full-Heusler Ru2MnGe by PET-OMATPES (a learned potential that was trained on r2SCAN), at its own relaxed structure and not DFT's => volume per atom 13.3 Å³ per atom
Mn3Sn (space group P63/mmc) by r2SCANh => volume per atom 17.8 Å³ per atom [experiment: volume 15.77 Å³/atom (diffraction)]
tetragonal AuI (gold iodide) (space group P42/ncm, #138) by optB88-vdW => volume per atom 33.1 Å³ per atom [experiment: volume 32.48 Å³/atom (diffraction)]
AlB2-type YB2 (space group P6/mmm, #191) by PBE0 => volume per atom 12.0 Å³ per atom [experiment: volume 12.12 Å³/atom (diffraction)]
matlockite-type BaClF (space group P4/nmm), on the r2SCAN structure by AFQMC (remark: in a supercell of 6 atoms, carried to the infinite crystal by the RPA) => volume per atom 22.9 Å³ per atom [experiment: volume 23.56 Å³/atom (diffraction)]
tetragonal KBH4 (space group P42/nmc, #137) by B3LYP => volume per atom 12.6 Å³ per atom [experiment: volume 12.01 Å³/atom (diffraction)]
AlB2-type ThSi2 by DFT (PBEsol) => volume per atom 19.9 Å³ per atom [experiment: volume 20.38 Å³/atom (diffraction)]
antifluorite Na2Te by PBE+D3 => volume per atom 30.8 Å³ per atom [experiment: volume 32.60 Å³/atom (diffraction)]